According to r²SCAN+rVV10, Bi2GaSbTe6 (Pm, monoclinic) (Pm order with 50% unlike pairs) has a volume per atom of 32.9 A^3/atom.
According to r2SCAN meta-GGA, Ba2In7Sn (P-4m2, tetragonal) (at 2 GPa) has a relative volume variation of -4.304 %.
At the MS-PBEl level, TaCoNi2Al4 (P4/mmm, tetragonal) shows an electronic density of states near the Fermi level (within about 0.2 eV) of 0.372 states/eV per atom, a spin polarisation near the Fermi level of -5.72 % and a largest local spin magnetic moment μ_spin of 1.145 μ_B.
At the DFT-LDA level, IrCo4Ni3 (P3m1, trigonal) (remark: doubtful: it includes the strain energy of another functional's geometry) shows an E_f of 0.11 eV atom⁻¹.
According to PBEsol+DMFT, NiO (R-3m) (+1.5% uniaxial strain along [1-100]) has a calculated E_gap of 4.50 eV. Measurements on unstrained NiO (R-3m) find a band gap of 4.0 eV (powder, O K-edge x-ray emission and absorption).
According to DFT (PBEsol), LaPO4 (I41/a, tetragonal) has an orientationally averaged effective hole mass (harmonic average) of 2.658 m_e.
According to r2SCAN meta-GGA, Hf3Zr3GaBi2 (P-62m, hexagonal) has an E_f of -0.48 eV atom⁻¹.
At the DFT-LDA level, SrLaAsSe (C2, monoclinic) shows a calculated E_gap of 0.24 eV.
At the r2SCAN meta-GGA level, CoAu2In2 (P3m1, trigonal) shows a frequency of the lowest Γ-point optical mode (negative values denote imaginary frequencies) of 68.63 cm^-1.
According to LAK, RhPtCuAl3 (Pmm2, orthorhombic) (on the lattice of NiPtCuAl3) has an electronic density of states near the Fermi level (within about 0.2 eV) of 0.476 states/eV per atom.
According to MS2, SbGaO2Se (P4mm, tetragonal) (-0.75% biaxial strain in the (001) plane) has a volume per atom of 16.2 A^3/atom.
According to MS2, W2Si (P-31m, trigonal) (+2% biaxial strain in the (0001) plane) has an electronic density of states near the Fermi level (within about 0.2 eV) of 0.413 states/eV per atom, an elastic strain energy of 4.340 meV atom⁻¹ and an average of the two in-plane principal stresses (tension taken as positive) of 2.010 GPa.